Computed values

tetragonal AlNi4Y2Si3 (space group P-4m2), (001)-plane biaxial strain: +0.8%; r2SCAN meta-GGA; volume: 15.1 Å^3/atom
tetragonal NbNiGe2 (space group P4/nmm), ferromagnetic configuration; DFT (PBEsol); volume: 14.6 Å^3/atom
triclinic MoV2Se6 (space group P1), atomic ordering with Cm symmetry; r²SCAN+D3(BJ); volume: 20.2 Å^3/atom
trigonal PbGe3C2 (space group P3m1); r2SCAN meta-GGA; volume: 17.9 Å^3/atom
tetragonal SnPt8 (space group I4/mmm), (110)-plane biaxial strain: +1.6%; DFT (PBEsol); volume: 15.6 Å^3/atom
monoclinic ordered CdAlSi0.5Ge0.5O4F (space group C2), under uniaxial strain of -1.6% in the [010] direction; PET-OMAD-S (machine-learned potential); volume: 10.9 Å^3/atom
orthorhombic PtRu4 (space group Immm); r2SCAN meta-GGA; volume: 14.0 Å^3/atom
rhombohedral Ga6InAs6Sb (space group R3m), at 4 gigapascals; SOGGA; volume: 22.8 Å^3/atom
orthorhombic WRh2MnO8 (space group Cmmm); DFT (PBEsol); volume: 10.3 Å^3/atom
Al3PAs2 (space group Immm); r2SCAN meta-GGA; volume: 17.5 Å^3/atom
tetragonal Fe3YBa2O8 (space group P4/mmm), (100)-plane biaxial strain: -2.25%; r2SCAN meta-GGA; volume: 12.7 Å^3/atom
tetragonal AgTi (space group P4/mmm); PET-OMat-S (machine-learned potential); volume: 17.2 Å^3/atom [measured: volume = 17.17 Å³/atom (diffraction)]